Computed values

| formula | symmetry | system | method | volume per atom [Å^3/atom] | experiment |
|---|---|---|---|---|---|
| NbHfC<sub>2</sub> | P4/mmm, tetragonal | - | PBEsol | 12 | - |
| WSi3C4 | P3m1 | - | PBEsol | 11 | - |
| SnPbO<sub>3</sub> | Amm2, orthorhombic | - | PBEsol | 14 | SnPbO3 (Fd-3m): volume = 15.39 Å³/atom (diffraction) |
| Cr<sub>2</sub>Mo<sub>2</sub>CN<sub>3</sub> | P-6m2, hexagonal | P-6m2 configuration, 20% heteroatomic pairs | PBEsol | 9 | - |
| Al<sub>2</sub>O<sub>3</sub> | R3m, rhombohedral | - | PET-MAD-S 1.6 (machine-learned potential) | 9 | Al2O3 (R-3c): volume = 8.48 Å³/atom (diffraction) |
| SnMn<sub>3</sub> | P6<sub>3</sub>/mmc, hexagonal | magnetic ordering: ferromagnetic | PBE | 14 | SnMn3 (P63/mmc): volume = 15.77 Å³/atom (diffraction) |
| 2H-TaS2 | P63/mmc | - | LDA | 18 | volume = 19.18 Å³/atom (diffraction) |
| GeZrO3 | P4mm | - | MACE-MPA-0 (machine-learned potential) | 15 | - |
| SrMg2N2 | P4mm | -1.5% uniaxial strain along [100] | PBEsol | 16 | - |
| SnIn<sub>3</sub>Cu<sub>4</sub> | Pmm2, orthorhombic | uniaxially strained by +2.4% along [001] | r2SCAN | 18 | - |
| WC-type HfN | - | - | PBE | 12 | HfN (Fm-3m): volume = 11.53 Å³/atom (diffraction) |
| ordered Zn<sub>0.5</sub>Hg<sub>0.5</sub>Se<sub>0.75</sub>Te<sub>0.25</sub> | Pm, monoclinic | uniaxially strained by -2.4% along [100] | Stillinger-Weber (force field) | 26 | - |
| Ti<sub>2</sub>HfN<sub>3</sub> | I4/mmm, tetragonal | (001) plane strained biaxially by +2.25% | PBE | 11 | - |
| NiSb | Fm-3m, cubic | - | LDA | 17 | NiSb (P63/mmc): volume = 17.28 Å³/atom (diffraction) |
| MoMn | Cmmm | +1% uniaxial strain along [100] | LDA | 13 | - |
| NbTiPb<sub>2</sub>O<sub>6</sub> | P4/mmm, tetragonal | uniaxially strained by -4.5% along [110] | PBEsol | 12 | - |